According to r2SCAN, La2Ir3PtSi4 (P-4m2) has a mean Bader basin volume (La) of 19.4 Å³, a mean Bader basin volume (Ir) of 23.1 Å³, a mean Bader basin volume (Pt) of 21.5 Å³ and a mean Bader basin volume (Si) of 12.0 Å³. According to r2SCAN, BaTi6O13 (P-1) has a volume of 12 Å³/atom. In experiments on it, the volume is 11.44 Å³/atom (diffraction). At the r2SCAN level, Ba2AgAl4Ge3 (P-4m2) shows a plasma frequency of 3.47 eV, a rms Fermi velocity of 6.00 ×10⁵ m/s, a resistivity times mean free path of 27.7 ×10⁻¹⁶ Ω m², a lowest plasma frequency of 1.52 eV, a highest plasma frequency of 4.11 eV and a resistivity times mean free path along best axis of 20.4 ×10⁻¹⁶ Ω m². According to r2SCAN, BaAg2 (P6/mmm) has a wavelength (dip in reflectance) of 400 nm and a reflectance (dip in reflectance) of 44 %.